First-principles data

1. Ba2BiInSe5 [Pnma]: HSE06 hybrid DFT computed lowest direct bandgap 2.41 eV, computed Eg (with SOC) 2.06 eV [lab value: Ba2BiInSe5 (Cmc21): optical gap 1.4 eV (powder, 298 K, diffuse reflectance)]
2. Ag2Pt3HfSe6 [Cm]: r2SCAN meta-GGA V/N 21 Å3/atom
3. LaY2TaO7 [Cmcm]: HSE06 hybrid DFT computed lowest direct bandgap 5.39 eV, ρ_calc 6.75 g/cc, formation energy ΔEcp relative to the most competing phases 14 meV atom⁻¹
4. VNi [P4/mmm]: r2SCAN meta-GGA ΔEf -0.2 eV/atom
5. Li2NiZnSb2 [I-42d]: r2SCAN meta-GGA ρ_calc 5.73 g/cc, formation energy ΔEcp relative to the most competing phases 65 meV atom⁻¹, E_coh 2.80 eV/atom, N(EF) 0.40 per eV per atom
6. Ni2TiIn [Fm-3m]: r2SCAN meta-GGA magnetization M 0.0 μB per atom
7. C40 titanium disilicide: DFT (PBEsol) ΔEf -0.7 eV/atom [lab value: TiSi2 (Fddd): formation enthalpy -170.9 kJ/mol (powder, high-temperature calorimetry)]
8. FeGa4 [Im-3m]: r2SCAN meta-GGA ΔEf -0.1 eV/atom
9. Ta2RuAu(001) surface [P4/nmm]: r2SCAN meta-GGA (remark: on (001), next to Au) energy barrier for dissociating gaseous H2O on the surface (r²SCAN) 1.28 eV, r2SCAN activation energy for dissociation of adsorbed H2O 1.52 eV, TS energy for H2O bond scission calculated with the r2SCAN meta-GGA 1.28 eV, r2SCAN dissociative adsorption energy of H2O (adjacent fragments) 0.80 eV
10. B2 ScRu(210) surface: r2SCAN meta-GGA work function 3.7 eV
11. WB2S4 [P3m1]: r2SCAN+rVV10 ΔEf -0.7 eV/atom
12. RuGe20Te2 [P-3m1]: r2SCAN+rVV10 ΔEf 0.0 eV/atom
13. LiHg2InS4 [I-4]: r2SCAN+rVV10 ΔEf -0.7 eV/atom
14. MgCd2O3 [Immm]: HSE06 hybrid DFT computed E_gap 1.8 eV
15. Sc2ZrW2ReOs2 [R-3m]: r2SCAN meta-GGA magnetization M 0.0 μB per atom
16. bismuth telluride [Pnma]: r2SCAN+D4 ρ_calc 7.47 g/cc, formation energy ΔEcp relative to the most competing phases 47 meV atom⁻¹ [lab value: Bi2Te3 (tellurobismuthite, R-3m): density 7.642 g/cm³]
17. Sc4ZrNb3Al6 [P6mm], (10-10) surface: r2SCAN meta-GGA surface energy γ 1.9 J/m^2
18. Mg4Te2SeS [I-42m]: HSE06 hybrid DFT computed E_gap 2.7 eV
19. copper metaborate CuB2O4: r2SCAN meta-GGA (remark: the magnetic order is undecided) magnetization M 0.1 μB per atom
20. MnFeCo(013) surface [P2_1/m]: r2SCAN meta-GGA surface energy γ 2.3 J/m^2
21. PbTiO4 [Cmmm]: HSE06 hybrid DFT computed lowest direct bandgap 2.36 eV, computed Eg (with SOC) 2.39 eV
22. SrAgCuGeS4 [I-4]: r2SCAN+rVV10 B0 60 GPa
23. L12 CoPt3: r2SCAN meta-GGA ΔEf -0.1 eV/atom
24. ScHf3C4 [P2/m]: r2SCAN meta-GGA ρ_calc 10.13 g/cc, formation energy ΔEcp relative to the most competing phases 14 meV atom⁻¹, E_coh 7.65 eV/atom, N(EF) 0.15 per eV per atom
25. gadolinium orthogallate [Pnma]: a search for hops corrected in HSE06 (with a learned potential, which alone relaxed some or all structures) (remark: here with no correction for the supercell's size) HSE06 hybrid-functional diffusion barrier of oxygen vacancies along the easiest route 0.48 eV
26. K15Ga7Al8O28(NH2)F3 [P1]: HSE06 hybrid DFT ΔEf -2.3 eV/atom
27. Ti2BiAs [P6_3/mmc]: r2SCAN meta-GGA B0 105 GPa
28. Mg3CdV2F12 [Cmm2]: r2SCAN+U B0 102 GPa
29. Sr2LaCu2ZnSi3(312) surface [Cmcm]: DFT-LDA surface energy γ 1.1 J/m^2
30. K12Cd6Te11 [P1]: r2SCAN meta-GGA B0 16 GPa
31. Pr7CoNi28Ru6 [P-6]: r2SCAN meta-GGA V/N 15 Å3/atom
32. actinium phosphide(100) surface [Fm-3m]: r2SCAN meta-GGA surface energy γ 0.6 J/m^2